Calculated properties

Ag16Cd8RhSi7O32 [P1, triclinic] | r2SCANh | V/N: 13.2 Å3/atom
triclinic tungstia [P-1, triclinic], Cl in an interstitial position (Cl_i) | the study of a defect (r2SCAN, against HSE06's band edges) | E_f(defect) at EF = (EV + EC)/2 for the most favorable chemical potentials: 2.71 eV | interstitial E_f at EF = Eg/2 (elemental chemical potential): 1.51 eV
Ca2VO3 [P-3m1, trigonal] | r2SCAN+rVV10, without spin-orbit coupling, averaged at 300 K, over all directions | mean hole effective mass mh*: 12.16 m0
PbMo6S8 [R-3] | r2SCAN | mass per unit volume: 5.99 g/cm³ | energy relative to the most stable decomposition products: -14 meV/atom | cohesive energy Ec: 4.81 eV atom⁻¹ | density of states at the Fermi level: 0.54 per eV per atom [expt.: density = 6.18 g/cm³ (Chevrel)]
In3Te2Se2 [C2/m, monoclinic], (31-1) slab | r2SCAN+rVV10 | surface energy: 0.36 J/m²
Ti3Co4Cu [P4/mmm, tetragonal] | r2SCAN (remark: the magnetic order is undecided) | magnetic moment per atom: 0.20 Bohr magnetons per atom
LuRu [Pm-3m] | r2SCAN | V/N: 18.2 Å3/atom [expt.: volume = 18.45 Å³/atom (diffraction)]
AcIr6Si4 [P-6m2, hexagonal] | r2SCAN | shear modulus of elasticity: 112 GPa | Young's modulus: 291 GPa
MgMnO3 [R-3] | HSE06 | computed band-gap energy: 4.29 eV
FeCu3Al4 [P4/mmm, tetragonal] | r2SCAN | magnetic moment per atom: 0.00 Bohr magnetons per atom
AgAl [P-6m2, hexagonal] | r2SCAN | incompressibility: 105 GPa
Ca5Ge3O11 [P-1, triclinic], (01-1) slab | r2SCAN+rVV10 | surface energy: 0.94 J/m²
Ti3Ni4Sb4 [I-42m, tetragonal] | r2SCAN | incompressibility: 125 GPa
Ca4N2HI [R-3m, rhombohedral] | r2SCAN+rVV10 | E_form: -1.19 eV atom⁻¹
HfTiRu2 [P4/mmm, tetragonal] | r2SCAN | shear modulus of elasticity: 110 GPa | Young's modulus: 282 GPa
Ti6NbRh5 [Immm], (100) surface | r2SCAN | surface energy: 2.16 J/m²
Co2ZnSi [P4/mmm, tetragonal], (103) slab, nonmagnetic calculation | PBEsol | surface energy: 2.16 J/m²
Fe2Co2In [R-3m, rhombohedral] | r2SCAN | incompressibility: 153 GPa
Cu2HgSiTe3Se [Cm, monoclinic], (010) slab | the study of adsorption in HSE06 (starting from r2SCAN+rVV10's structures) | O adsorption energy (HSE06): 0.64 eV | S adsorption energy (HSE06): 0.06 eV | difference in adsorption energies (O minus S) at the HSE06 level: 0.58 eV
Co5Al4Si [P4/mmm, tetragonal], (111) slab | r2SCAN | surface energy: 2.33 J/m²
Bi4Ge3O12 [I-43d] | the study of doping limits (r2SCAN, against HSE06's band edges) | n-type doping limit below the CBM: 1.30 eV | p-type pinning energy relative to the VBM: 1.03 eV
Rh4B [P4/mbm, tetragonal], nonmagnetic calculation | r2SCAN | E_form: 0.13 eV atom⁻¹
Zn16IrSi15O48 [P1, triclinic] | r2SCAN | E_form: -2.34 eV atom⁻¹
CaGa2Te4 [Cccm, orthorhombic] | the study of doping limits (r2SCAN, against HSE06's band edges) | n-type doping limit below the CBM: -0.18 eV | p-type pinning energy relative to the VBM: 0.07 eV